At the HSE level, a (010)-oriented surface of α-SSn (film 8.0 angstroms in thickness) shows an ionization energy of 5.47 eV. Measurements on SSn (Pnma) find an ionisation energy of 4.71 eV (single crystal, 300 K, XPS).
At the GGA-PBEsol level, the point defect Zn_{Li} in HLi (space group No. 139) ((001)-oriented, in-plane biaxial strain of -1%, 1 of 27 sites doped) shows a cell parameter a of 2.781 Å, a c-axis lattice parameter of 4.026 Å, a ⟨d⟩ from the doped site to its 6 NNs of 1.866 Å and a volume change per atom of 1.113 %.
According to r2SCAN+rVV10, NiBr2 (space group R-3m) has a largest atomic spin magnetic moment of 1.501 Bohr magnetons. When it is measured, the ordered moment is 2 μB (for Ni).
According to GGA-PBEsol, BiLiPd2 (space group No. 225) has a cell parameter a of 6.449 Å, a calculated density of 10.62 g cm⁻³, an average nearest-neighbor distance of 2.792 Å and a separation of the closest pair of atoms of 2.792 Å.
At the GGA-PBE level, MnP-type NiSi (space group No. 62) shows a ΔHf of -0.49 eV atom⁻¹. In experiments on NiSi (Pnma), the formation enthalpy is -89.6 kJ/mol (298 K).
According to GGA-PBEsol, a (0001)-oriented film of Si2W (thickness ~9 Å, As replacing the outermost Si atoms) has an electron work function of 4.28 eV.
At the HSE06@PBE level, a (11-20)-oriented surface of AlAs3GaIn (space group No. 156) (film 8.3 angstroms in thickness) shows an ionization energy of 5.47 eV.
At the r2SCAN+D3(BJ)-ATM level, the point defect Sb_{Se} in AgAlSSe (space group No. 160) (at a (0001) biaxial strain of +3% (ordered structure's axes), site fraction 1/7) shows an energy of substitution of 1.17 eV.